gamma-InSe: calculated and measured properties

Bulk modulus: calculated: optB88-vdW 26.21 GPa; r2SCAN+D3(BJ)-ATM 25.61 GPa; rVV10 28.29 GPa; rev-vdW-DF2 26.16 GPa; PBEsol+D3(BJ) 34.55 GPa; r2SCAN+rVV10 28 GPa; r²SCAN 19 GPa; r2SCAN+D3(BJ) 26.69 GPa; vdW-DF-cx 27.78 GPa; PBE+D3(BJ) 27.03 GPa; LDA 29.44 GPa; PBE+D3 27.01 GPa; SevenNet-0+D3(BJ) (machine-learned potential) 23.66 GPa; PET-OMat-S+D3(BJ) (machine-learned potential) 28.07 GPa | experiment: 24 GPa (3-layer polytype, single crystal, single-crystal X-ray diffraction under pressure); 35 GPa (3-layer polytype, ultrasonic measurement)
Lattice constant a: calculated: r²SCAN 4.043 Å; LDA 3.973 Å; vdW-DF-cx 4.018 Å; PBE0 4.037 Å; HSE06 4.04 Å; revPBE+D3 4.022 Å; PBE 4.087 Å; rVV10 4.125 Å; BEEF-vdW 4.128 Å; optB86b-vdW 4.046 Å; HSE06+D3 4.026 Å; vdW-DF2 4.253 Å; PBEsol 4.008 Å; r2SCAN+D4 4.029 Å | experiment: 4.001 Å (γ, single crystal)
Band gap: calculated: PBE 0.28 eV; GW (G0W0 from PBE) 0.89 eV; TPSSh 1.03 eV; GW (G0W0 from PBEsol) 1.05 eV; GW (G0W0 from r2SCAN) 1.44 eV; LDA 0.20 eV; HSE06 1.15 eV; r²SCAN 0.89 eV; PBE0 1.51 eV; TASK 1.52 eV; B1WC 1.10 eV; CAM-B3LYP 3.33 eV; r2SCAN+D3(BJ)-ATM 0.84 eV; GW (G0W0 from HSE06) 1.48 eV | experiment: 1.35 eV (at an unstated temperature, from exciton peaks in transmission); 1.32 eV (rhombohedral, indirect); 1.25 eV (γ, single crystal, 298 K, PL peak energy, exfoliated multilayer flake about 20 nm thick, photoluminescence)
Electron mass: calculated: r2SCAN+D3(BJ) 0.116 m_e; r2SCAN+D4 0.102 m_e; HSE06+D3 0.132 m_e; optB88-vdW 0.07 m_e; GLLB-SC 0.099 m_e; r2SCAN+rVV10 0.12 m_e; SCAN+rVV10 0.113 m_e; PBE+D3(BJ) 0.064 m_e | experiment: 0.138 m_e (gamma polytype, rhombohedral, in the basal plane, cyclotron mass measurement); 0.141 m_e (in the basal plane)
Direct gap: calculated: optB88-vdW 0.19 eV; LDA 0.20 eV; GW (G0W0 from PBE) 0.89 eV; PBEsol 0.20 eV; PBE+D4 0.27 eV; DD-r2SCANH 1.43 eV; vdW-DF3-opt2 0.14 eV; GW (G0W0 from PBEsol) 1.05 eV; WC 0.18 eV; r2SCANh 1.25 eV; AK13 1.64 eV; GW (G0W0 from HSE06) 1.48 eV; BEEF-vdW 0.47 eV; HSE06+D4 1.01 eV | experiment: 1.35 eV (smallest direct gap, rhombohedral)